First-principles data

crystal  space group  system  experiment  theory  remark  result
intermetallic Ru7Pt  Fmm2  -1% [010] uniaxial strain  -  DFT (r2SCAN)  -  average volume per atom 13.7 Å3/atom
In3GaAs2Sb2  Pm  -  -  WC  doubtful: it includes the strain energy of another functional's geometry  ΔHf -0.11 eV per atom
NaLa2TlSe3S  C2/m  C2/m order with 42% unlike pairs  -  PET-MAD-S 1.6 (machine-learned potential)  -  ΔE vs. Pm order 5.920 meV atom⁻¹
Sc3Hf2TaIr6  Cmmm  -  -  r2SCAN+SOC  -  ΔHf -0.96 eV per atom
tin oxide SnO  Pca2_1  -1.5% [100] uniaxial strain  unstrained SnO (P4/nmm): band gap = 0.7 eV  DSH  -  theoretical Eg 2.45 eV
NdBiSbO4I  I4/mmm  -  -  DFT (PBEsol)  -  magnetization M 0.37 μB per atom
intermetallic Ti2NbCu6  P6/mmm  -  -  LAK  -  density of states within about 0.2 eV of the Fermi energy 0.482 states/eV per atom
KMg4Bi3  P4/mmm  -  -  DFT (LDA)  -  CBM effective mass 0.05 m_0
pyrite-type PbO2  -  -  PbO2 (P42/mnm): volume = 13.87 Å³/atom (diffraction)  AM05  -  average volume per atom 13.0 Å3/atom
In2Rh  I4/mcm  -  -  SevenNet-0 (machine-learned potential)  -  VRH shear modulus G 24.38 GPa; VRH Young's modulus 67.55 GPa; elastic tensor component C11 144.8 GPa; elastic tensor component C12 86.88 GPa; elastic tensor component C13 75.73 GPa; elastic tensor component C33 122.2 GPa
ordered Sn0.5Si0.5C6  R3m  -  -  PET-OMat-S (machine-learned potential)  -  ΔHf 0.69 eV per atom
yttrium scandium antimonide YSc2Sb3  I4/mmm  -  -  hybrid DFT (HSE06)  doubtful: it includes the strain energy of another functional's geometry  ΔHf -1.19 eV per atom
intermetallic V3Mo5  Im-3m  -  -  SevenNet-l3i5 (machine-learned potential)  -  VRH shear modulus G 47.05 GPa; VRH Young's modulus 132.6 GPa; elastic tensor component C11 320.2 GPa; elastic tensor component C12 205.5 GPa; elastic tensor component C44 41.20 GPa; VRH Poisson's ratio 0.409
LuIn2Ga2N5  Immm  -  -  SevenNet-0 (machine-learned potential)  -  average volume per atom 11.9 Å3/atom
Lu2S2Te  Immm  -  -  DFT (PBEsol)  -  minimum optical phonon frequency ω_min at the Γ point (imaginary modes negative) 34.28 cm^-1; average ε∞ 7.772; static refractive index n(0) averaged over directions 2.788
V8Hg  I4/mmm  -  -  PET-MAD-S 1.6 (machine-learned potential)  -  K0 157 GPa